wurtzite gallium nitride (P6_3mc) (biaxially strained by +2.4% in the (11-20) plane) was studied in Tersoff (force field), where its volume per atom equals 12 Å^3/atom. As measured, unstrained GaN (P63mc) has a volume of 11.52 Å³/atom (diffraction). Within PET-OMat-S+D3(BJ) (machine-learned potential), K2BaMgP2O8 (P-3m1) (biaxially strained by -0.5% in the (0001) plane) is found to have a volume per atom of 13 Å^3/atom. HgGaSe2Br (P2/m) was studied in DFT (PBEsol), where its volume per atom equals 27 Å^3/atom. Al2SbAs (P-4m2) (at 4 GPa) was studied in rSCAN, where its volume per atom equals 25 Å^3/atom. Within DFT-LDA, 1T-titanium diselenide (external pressure of 1 GPa) is found to have a volume per atom of 19 Å^3/atom. In experiments on TiSe2 (P-3m1) at ambient pressure, the volume is 21.80 Å³/atom (diffraction). ScCl2 (scandium dichloride) (Fm-3m) was studied in PET-OMat-S (machine-learned potential), where its volume per atom equals 22 Å^3/atom. CdIn2SiO6 (P-6m2) was studied in SevenNet-l3i5 (machine-learned potential), where its volume per atom equals 13 Å^3/atom. Within PBE+U, Mn3SiO5 (C2/m) is found to have a volume per atom of 12 Å^3/atom.